Formula; Space group; System; experiment; Theory; Remark; Result
Mo2SnSe6; Cm; -; -; TM; -; density of states within about 0.2 eV of the Fermi energy 0.304 states/eV per atom
Pb2SiGe2; No. 8; +2% [100] uniaxial strain; -; PBEsol; doubtful: the k-mesh, or the interpolation on it, may be too coarse; density of states within about 0.2 eV of the Fermi energy 0.177 states/eV per atom
Li2ThAs2; P-3m1; -; -; HSE06; -; formation energy -1.2 eV/atom
orthorhombic GeS; -; -; volume 20.54 Å³/atom (diffraction); r²SCAN+rVV10; -; V/N 21 Å³/atom
Ga4PAsSb2; No. 8; -; -; PET-OMat-S (machine-learned potential); -; Θ_D (elastic) 281.6 K
Ge3SiC; No. 8; -; -; MS-B86bl; -; theoretical band gap E_g 0.0 eV
Hf3Pt5; Pbam; -; -; HSE06; -; formation energy -1.2 eV/atom
TiAl2MnO6; No. 146; -; -; PBEsol+DMFT; not the ground state; "largest screened d-shell local moment in the paramagnetic phase 4.820 μ_B; maximum instantaneous local moment of a d shell 4.838 μ_B"